Computed values

compound; symmetry; case; expt.; theory; remark; result
tetragonal AlNiPd4P; P4/mmm; -; -; r2SCAN; -; "unit cell dimension a 3.881 angstrom; length of lattice vector c 6.523 angstrom"
tetragonal SnCuAg; I4/mmm; -; -; PBEsol; -; "unit cell dimension a 4.122 angstrom; length of lattice vector c 12.59 angstrom; crystal density 9.006 g/cm^3; avg. NN distance rNN 2.693 angstrom; minimum nearest-neighbour distance 2.655 angstrom"
CuBiO2; Immm; S substituting for O, 1 in 16; -; r2SCAN; -; "unit cell dimension a 4.051 angstrom; b 6.015 angstrom; length of lattice vector c 11.29 angstrom; average distance from the impurity site to its closest neighbour 2.051 angstrom; lattice volume change on a per-atom basis 4.305 %"
tetragonal GeS2; I-42d; Ir substitutional on Ge, x_Ir = 6.25%; -; r2SCAN; -; "unit cell dimension a 5.703 angstrom; length of lattice vector c 8.948 angstrom; average nearest-neighbor distance at the 4-coordinate dopant site 2.234 angstrom; lattice volume change on a per-atom basis 0.081 %"
orthorhombic ordered Cd0.75Zn0.25S0.25Se0.75; Amm2; -; -; r2SCAN; -; "unit cell dimension a 4.195 angstrom; b 8.424 angstrom; length of lattice vector c 11.94 angstrom"
MnNi3S4; P-43m; Ag substituting for Mn, 1 in 4; -; r2SCAN; doubtful; "unit cell dimension a 5.131 angstrom; average nearest-neighbor distance at the 4-coordinate dopant site 2.440 angstrom; lattice volume change on a per-atom basis 1.411 %"
rhombohedral Bi3SnLa8Te4; R-3m; -; -; r2SCAN; -; "unit cell dimension a 9.319 angstrom; length of lattice vector c 22.73 angstrom"
monoclinic Ga2Mg2Te2Se3; C2/m; -; -; rev-vdW-DF2; -; "unit cell dimension a 6.957 angstrom; b 4.040 angstrom; length of lattice vector c 16.63 angstrom; crystal density 4.834 g/cm^3; avg. NN distance rNN 2.632 angstrom; average distance from Ga to its 4 nearest neighbors 2.552 angstrom"
rhombohedral Sn2In6Au7; R3; Ge substitutional on Sn (10-fold site), 1/4 substitution; -; r2SCAN; -; "unit cell dimension a 7.886 angstrom; length of lattice vector c 19.17 angstrom; average nearest-neighbor distance at the 10-coordinate dopant site 3.067 angstrom; lattice volume change on a per-atom basis -2.395 %"
wurtzite GaAs; -; -; a = 3.989, c = 6.564 Å (powder); r2SCAN; -; "unit cell dimension a 3.994 angstrom; length of lattice vector c 6.586 angstrom"
trigonal MoNbTaP3; P3m1; Te substitutional on P (next to 3 Nb and 3 Ta), 1/12 substitution; -; r2SCAN; -; "unit cell dimension a 3.332 angstrom; length of lattice vector c 9.882 angstrom; average nearest-neighbor distance at the 6-coordinate dopant site 2.681 angstrom; lattice volume change on a per-atom basis 2.908 %"
tetragonal Al2MnV; P4/mmm; Co substitutional on Mn, 1/8 substitution; -; PBEsol; -; "unit cell dimension a 2.713 angstrom; length of lattice vector c 7.180 angstrom; average nearest-neighbor distance at the 12-coordinate dopant site 2.588 angstrom; lattice volume change on a per-atom basis -1.292 %"
tetragonal Sn3Y2Sb; I41/amd; In substitutional on Sn (12-fold site), 1/12 substitution; -; r2SCAN; -; "unit cell dimension a 4.361 angstrom; length of lattice vector c 33.65 angstrom; average nearest-neighbor distance at the 12-coordinate dopant site 3.413 angstrom; lattice volume change on a per-atom basis -0.128 %"
trigonal CuLaMgP2; P3m1; -; -; r2SCAN; -; "unit cell dimension a 4.144 angstrom; length of lattice vector c 6.918 angstrom; crystal density 4.660 g/cm^3; avg. NN distance rNN 2.578 angstrom; average distance from P to its 4 nearest neighbors 2.526 angstrom"
orthorhombic InScMgS4; Imma; -; -; HSE06; -; "unit cell dimension a 7.524 angstrom; b 7.564 angstrom; length of lattice vector c 10.71 angstrom"
monoclinic ordered Mg0.125Cd0.375Zn0.5O; Pm; Ga substitutional on Cd (site 3 of 3), 1/6 substitution; -; r2SCAN; -; "unit cell dimension a 5.803 angstrom; b 3.362 angstrom; length of lattice vector c 10.78 angstrom; average nearest-neighbor distance at the 4-coordinate dopant site 1.879 angstrom; lattice volume change on a per-atom basis -1.542 %"
BaPd2InGe; P4/nmm; -; -; r2SCAN; -; "unit cell dimension a 4.545 angstrom; length of lattice vector c 10.96 angstrom; crystal density 7.884 g/cm^3; avg. NN distance rNN 2.803 angstrom; minimum nearest-neighbour distance 2.562 angstrom"
tetragonal PbO; -; Ag substitutional on Pb, x_Ag = 25%; -; r2SCAN+D3(BJ); -; "unit cell dimension a 4.069 angstrom; length of lattice vector c 4.626 angstrom; average nearest-neighbor distance at the 4-coordinate dopant site 2.125 angstrom; lattice volume change on a per-atom basis -4.477 %"
tetragonal Al4MgLi3; P-4m2; Zn substitutional on Li (14-fold site), 1/12 substitution; -; PBEsol; -; "unit cell dimension a 4.218 angstrom; length of lattice vector c 7.533 angstrom; lattice volume change on a per-atom basis 0.463 %"
rhombohedral Pt3Ru2; R-3m; Pd substitutional on Pt (next to 12 Pt), 1/21 substitution; -; r2SCAN; -; "unit cell dimension a 2.726 angstrom; length of lattice vector c 34.00 angstrom; average nearest-neighbor distance at the 12-coordinate dopant site 2.786 angstrom; lattice volume change on a per-atom basis -0.126 %"
triclinic Cu5SbAs2Se8; P1; intermediate pair configuration; -; r2SCAN; -; "unit cell dimension a 7.846 angstrom; b 7.824 angstrom; length of lattice vector c 12.51 angstrom; closest separation of the Sb atom pair 4.924 angstrom"
Sr2Ir3CuGe4; C222; -; -; r2SCAN; -; "unit cell dimension a 6.095 angstrom; b 6.140 angstrom; length of lattice vector c 10.10 angstrom"
HfZr3Se6Te2; P3m1; Sb substituting for Se (site 2 of 6), 1 in 24; -; r2SCAN+D3(BJ); -; "unit cell dimension a 3.825 angstrom; average nearest-neighbor distance at the 3-coordinate dopant site 2.846 angstrom; lattice volume change on a per-atom basis -0.054 %"
tetragonal ZnNi2Co; I4/mmm; Pt substitutional on Co, 1/8 substitution; -; r2SCAN; -; "unit cell dimension a 3.610 angstrom; length of lattice vector c 6.967 angstrom; average nearest-neighbor distance at the 12-coordinate dopant site 2.562 angstrom; lattice volume change on a per-atom basis 1.230 %"
hexagonal SnIrCa; P-62m; -; -; r2SCAN; -; "unit cell dimension a 7.181 angstrom; length of lattice vector c 4.310 angstrom; crystal density 9.085 g/cm^3; avg. NN distance rNN 2.818 angstrom; minimum nearest-neighbour distance 2.733 angstrom"
KNbO3; P4mm; Ca substituting for K, 25% Ca; -; PBEsol; -; "unit cell dimension a 3.981 angstrom; length of lattice vector c 3.989 angstrom; average nearest-neighbor distance at the 12-coordinate dopant site 2.775 angstrom; lattice volume change on a per-atom basis -1.330 %"
trigonal V2Zr4C3N3; P3m1; -; -; r2SCAN; doubtful; "unit cell dimension a 3.217 angstrom; length of lattice vector c 15.35 angstrom"
orthorhombic NiCoGe2; Pmn21; -; -; r2SCAN; -; "unit cell dimension a 3.381 angstrom; b 5.222 angstrom; length of lattice vector c 5.914 angstrom; crystal density 8.360 g/cm^3; avg. NN distance rNN 2.317 angstrom; minimum nearest-neighbour distance 2.304 angstrom"
tetragonal AlCuNi2; I4/mmm; Pb substitutional on Al, 1/8 substitution; -; r2SCAN; -; "unit cell dimension a 3.750 angstrom; length of lattice vector c 6.581 angstrom; average nearest-neighbor distance at the 12-coordinate dopant site 2.629 angstrom; lattice volume change on a per-atom basis 2.846 %"
cubic SnPd7; Fm-3m; As substitutional on Sn, 1/4 substitution; -; r2SCAN; -; "unit cell dimension a 7.897 angstrom; average nearest-neighbor distance at the 12-coordinate dopant site 2.766 angstrom; lattice volume change on a per-atom basis -0.832 %"
orthorhombic ordered Cd0.2Zn0.8O; Imm2; S substitutional on O (next to 2 Cd and 2 Zn), 1/15 substitution; -; HSE06; -; "unit cell dimension a 3.315 angstrom; b 16.98 angstrom; length of lattice vector c 4.645 angstrom; average nearest-neighbor distance at the 4-coordinate dopant site 2.366 angstrom; lattice volume change on a per-atom basis 3.056 %"
quadruple perovskite Cu3Fe4SrO12; Im-3; -; a = 7.349 Å (cubic AA'3B4O12-type perovskite); r2SCAN; doubtful; unit cell dimension a 7.279 angstrom